Compound, Symmetry, Functional, Remark, Result, experiment
NaBeP, P4/nmm, DFT-r2SCAN, -, high-frequency dielectric constant 6.66; frequency of the lowest-lying optic mode at the zone centre 161 cm^-1; highest Γ-point phonon frequency including LO–TO splitting 607 cm^-1, -
Be2FeO3, Cm, DFT-HSE06, -, calculated direct band gap 3.63 eV, -
YbTaO2N, Pnma, DFT-r2SCAN, the magnetic order is undecided, maximum local magnetic moment 0.13 Bohr magnetons; volume magnetization μ_0M 0.02 T; magnitude of the spin polarization at the Fermi level 82 %; energy of the lowest non-ferromagnetic order relative to the ferromagnetic state 3 meV per magnetic atom, -
Be3As2, I-42d, DFT-r2SCAN, -, enthalpy of formation -0.17 eV atom⁻¹, -
M'-LuTaO4, P2/c, DFT-r2SCAN, -, calculated density 9.73 g/cm^3; energy relative to competing phases -63 meV/atom; atomization energy per atom 7.43 eV atom⁻¹, LuTaO4 (phase not stated): density = 9.75 g/cm³
Zr2CoH5, I4/m, DFT-r2SCAN, -, maximum local magnetic moment 1.13 Bohr magnetons; volume magnetization μ_0M 0.23 T; magnitude of the spin polarization at the Fermi level 20 %; energy of the lowest non-ferromagnetic order relative to the ferromagnetic state 25 meV per magnetic atom, -
LiMnAs, P4/nmm, DFT-PBE, -, calculated density 4.32 g/cm^3; energy relative to competing phases -4 meV/atom; atomization energy per atom 3.27 eV atom⁻¹, "density = 4.02 g/cm³ (LiMnP type, measured density)"
Ba3Ti2O7, Fmm2, the RPA on formation and cohesion (on PBEsol's orbitals), from hcp Ti, RPA energy of formation ΔE_f -3.27 eV atom⁻¹, -
K2NiMnF6, I4/mmm, r²SCAN+U, -, maximum local magnetic moment 4.20 Bohr magnetons; volume magnetization μ_0M 0.00 T; energy of the lowest non-ferromagnetic order relative to the ferromagnetic state -59 meV per magnetic atom, -
LiV3O4, I4/mmm, DFT-r2SCAN, -, enthalpy of formation -2.43 eV atom⁻¹, -
TbCuGe, P6_3mc, DFT-r2SCAN, 4f moments left out, total magnetic moment per atom 0.00 Bohr magnetons per atom, -
RbNbF6, R-3m, DFT-PBE, -, total magnetic moment per atom 0.00 Bohr magnetons per atom, -
Th2(CN2)N2, P-3m1, DFT-r2SCAN, -, average volume per atom 16.4 Å³ per atom, -
ZnNi3O4, C2/m, DFT-PBE, -, enthalpy of formation -0.77 eV atom⁻¹, -
EuYbPCl, P-3m1, DFT-r2SCAN, -, enthalpy of formation -1.89 eV atom⁻¹, -
SnNbSe2, P-6m2, DFT-r2SCAN, -, enthalpy of formation -0.76 eV atom⁻¹, -
RbLi3BeO3, Cmcm, G0W0 with the Bethe-Salpeter equation (from r²SCAN), -, calculated G0W0+BSE optical gap 6.44 eV; energy of the lowest-lying direct excitonic state at the G₀W₀+BSE level 6.53 eV; calculated electron–hole binding energy counted in the optical gap E_opt 0.84 eV, -
αII-VO(PO4), -, r²SCAN+rVV10, -, average volume per atom 11.3 Å³ per atom, VO(PO4) (Pnma): volume = 11.87 Å³/atom (diffraction)
YbNi4B, P6/mmm, DFT-r2SCAN, -, average volume per atom 12.0 Å³ per atom, -
Li2CuN, P-3m1, HSE06 with spin-orbit coupling, -, direct–fundamental bandgap difference ΔE_g in HSE06 with SOC 0.55 eV, -
pavonite (AgBi3S5), -, DFT-HSE06, -, calculated direct band gap 1.14 eV, "band gap = 0.6 eV (polycrystal, 295 K, diffuse reflectance absorption edge)"
SrZrO3, Pnma, DFT-r2SCAN, -, calculated direct band gap 4.31 eV, -
Ca4Mn3RuSi4, P-4m2, DFT-r2SCAN, the magnetic order is undecided, maximum local magnetic moment 3.71 Bohr magnetons; volume magnetization μ_0M 0.13 T; magnitude of the spin polarization at the Fermi level 3 %; energy of the lowest non-ferromagnetic order relative to the ferromagnetic state -199 meV per magnetic atom, -
RbNbTeO6, Imma, r²SCAN+rVV10, -, calculated direct band gap 3.38 eV, -